First-principles data

Task: estimate the HSE06 result for trigonal In₂Pd₉Sn (P3̄m1).
Answer: theoretical bandgap energy 0.00 eV

Task: estimate the HSE06 result for tetragonal B₂Co₂Ta (I4/mmm) ((110) in-plane biaxial strain of -2.25%).
Answer: volume 9.1 A^3/atom

Q: What does r2SCAN+rVV10 give for cubic Cu₂P (Fm3̄m)?
A: The theoretical bandgap energy is 0.00 eV.

Q: What does PBEsol give for orthorhombic GaLa₂Si₂ (Immm) (remark: without LO-TO splitting)?
A: The highest optical phonon frequency at Γ is 328 cm-1.

Task: estimate the r2SCAN result for monoclinic C₃CdLi₂Ti₆ (Cm).
Answer: magnetic moment 0.12 μ_B/atom

Task: estimate the LDA result for orthorhombic InTi₄ (Immm).
Answer: density of states within about 0.4 eV of the Fermi energy 1.368 states/eV per atom

Q: What does r2SCAN give for orthorhombic PdSn (Cmcm)?
A: The volume is 19.0 A^3/atom.
In experiments on PdSn (Pnma), the volume is 18.74 Å³/atom (diffraction).

Task: estimate the r2SCAN result for tetragonal CuN₂P (I4̄2d) (uniaxial [001] strain of -3.6%).
Answer: ε_s 10.3

Q: What does PET-OMat-S (machine-learned potential) give for tetragonal BNiRh₂Y (P4/mmm)?
A: The volume is 14.2 A^3/atom.

Task: estimate the MACE-MPA-0 (machine-learned potential) result for orthorhombic GaH₂K (Cmcm).
Answer: G_Hill 11.45 GPa, Young's modulus (Voigt–Reuss–Hill average) 28.50 GPa, Poisson's ratio (Hill) 0.245, polycrystalline longitudinal sound velocity 3.709 km/s, shear sound speed (polycrystalline) 2.156 km/s and θ_D^el 268.4 K

Task: estimate the PBEsol result for tetragonal PdV₈ (I4/mmm).
Answer: C33 295.2 GPa, C44 56.61 GPa, Poisson's ratio (Hill) 0.353, polycrystalline longitudinal sound velocity 6.367 km/s, shear sound speed (polycrystalline) 3.038 km/s and θ_D^el 431.7 K

Task: estimate the PBEsol result for hexagonal La2O3 (P-3m1) (+2.4% biaxial strain in the (10-10) plane).
Answer: lowest zone-center optical phonon frequency (negative if imaginary) 99.61 cm-1

Q: What does BEEF-vdW give for cubic RuSn (P2₁3)?
A: The volume is 17.7 A^3/atom.

Task: estimate the PBEsol result for tetragonal CdK₂MgP₂ (P4̄m2) (remark: doubtful).
Answer: relative permittivity ε_r (electronic contribution, averaged over directions) 7.568, average κ_L at room temperature 2.791 W/mK, κ_lat ⊥ c at room temperature 3.541 W/mK, lattice thermal conductivity in the c direction at room temperature 1.290 W/mK, average lattice thermal conductivity of the isotopically pure crystal at room temperature 2.821 W/mK and directionally averaged long-wavelength refractive index 2.751

Task: estimate the r2SCAN result for tetragonal Cd₂SeTe (P4/mmm).
Answer: density of states within about 0.2 eV of the Fermi energy 0.276 states/eV per atom and mean carrier speed at the Fermi energy 4.082 10⁵ m/s

Q: What does HSE06 give for trigonal Cd₃MgS₄ (P3m1) (uniaxial [0001] strain of -1.5%)?
A: The volume is 24.7 A^3/atom.

Task: estimate the HSE06 result for wurtzite AlSb (P63mc).
Answer: theoretical minimum direct band gap 1.595 eV
In experiments on AlSb (F-43m), the smallest direct gap is 2.22 eV (300 K, optical).

Task: estimate the PBEsol result for cubic I₂K₆OS (Fm3̄m).
Answer: effective mass of electrons 0.32 m0

Q: What does v2-sregTM give for tetragonal Mo₅Nb₂Ta (I4/mmm)?
A: The density of states within about 0.2 eV of the Fermi energy is 0.509 states/eV per atom.

Q: What does r2SCAN give for L12 CoNi₃ (Pm3̄m) ((001) in-plane biaxial strain of +1.6%) (remark: doubtful: the cells may be in different spin or electronic states, so their differences needn't come from the stated change; without LO-TO splitting)?
A: The highest optical phonon frequency at Γ is 306 cm-1.

Task: estimate the r2SCAN+D3(BJ) result for monoclinic Bi₃SbSeTe₅ (Cm).
Answer: crystallographic density D_x 7.256 g cm⁻³, mean nearest-neighbour distance 3.033 Å, cell length a 20.91 Å, b-axis lattice constant 4.320 Å, unit cell dimension c 7.480 Å and lattice angle β of the conventional cell 96.78 degrees

Q: What does rVV10 give for SrBi2O4 (R-3m) (+1.5% uniaxial strain along [11-20])?
A: The lowest zone-center optical phonon frequency (negative if imaginary) is 40.62 cm-1.

Task: estimate the HSE06 result for orthorhombic Mo₃Ti (Immm).
Answer: density of states within about 0.2 eV of the Fermi energy 0.480 states/eV per atom and mean carrier speed at the Fermi energy 5.922 10⁵ m/s

Q: What does PBEsol give for Ta3Pd (Pm-3n)?
A: The theoretical bandgap energy is 0.00 eV.